Simulation summary

Calculations on alpha-quartz SiO2 [P3221] with Vashishta (force field) yield a cell volume per atom of 12.6 Å3/atom. Experiment gives it a volume of 13.03 Å³/atom (diffraction).

Calculations on monoclinic Nb6C5 [C2/m] with PET-OMAD-S (machine-learned potential) yield a cell volume per atom of 12.0 Å3/atom. When it is measured, the volume is 12.00 Å³/atom (diffraction).